cubic VLi<sub>3</sub>S<sub>4</sub> [P-43m] was studied in DFT-r2SCAN, where its d<sub>h</sub> equals 0.0 pC/N, its largest shear component of the piezoelectric tensor d<sub>ij</sub> equals 6.7 pC/N and its max. thickness-shear k² equals 0.4 %.
Within DFT-HSE06, MgIn2S4 [Fd-3m] is found to have a calculated E<sub>g</sub> of 2.75 eV.
CaLu2H4O2 [Imm2] was studied in DD-r2SCANH with spin-orbit coupling, where its calculated E<sub>g</sub> equals 4.38 eV.
Ba2MoO5 [Pna21] was studied in DFT-HSE06, where its calculated minimum direct energy gap equals 4.20 eV.
CsPb7 [R-3m] was studied in DFT-PBEsol, where its E<sub>form</sub> equals -0.02 eV/atom.
Within DFT-r2SCAN, orthorhombic potassium niobate (KNbO<sub>3</sub>) [Amm2] is found to have a volume per atom of 13.0 A^3/atom. Experiment gives KNbO3 (Amm2) a volume of 12.94 Å³/atom (diffraction).
hexagonal NiZr<sub>5</sub>Sb<sub>3</sub> [P6<sub>3</sub>/mcm] was studied in r2SCAN with the coupling to phonons, where its r2SCAN Sommerfeld coefficient equals 25.37 mJ/(mol K²).
orthorhombic ScCuBaS<sub>3</sub> [Cmcm] was studied in r2SCAN with independent particles and HSE06's gap, where absorption reaches 1 per μm (remark: by direct transitions alone, 0.69 eV above the indirect gap), where its E(α = 1 μm⁻¹) equals 2.46 eV.
Within r2SCAN, of the electrons alone, at long wavelengths, orthorhombic lithium antimonate (LiSbO<sub>3</sub>) [Pnna] is found to have a RI of 1.883 and an optical birefringence of 0.129.
Within DFT-r2SCAN, orthorhombic Na<sub>2</sub>Cs [Imma] is found to have a resistivity ρ at 300 K of 38.4 micro-ohm cm.
Within DFT-HSE06, trigonal SnCaTeO<sub>6</sub> [P312] is found to have a volume per atom of 13.5 A^3/atom.
Within DFT-r2SCAN, MoReO6 [Fm-3m] is found to have a volume per atom of 13.4 A^3/atom.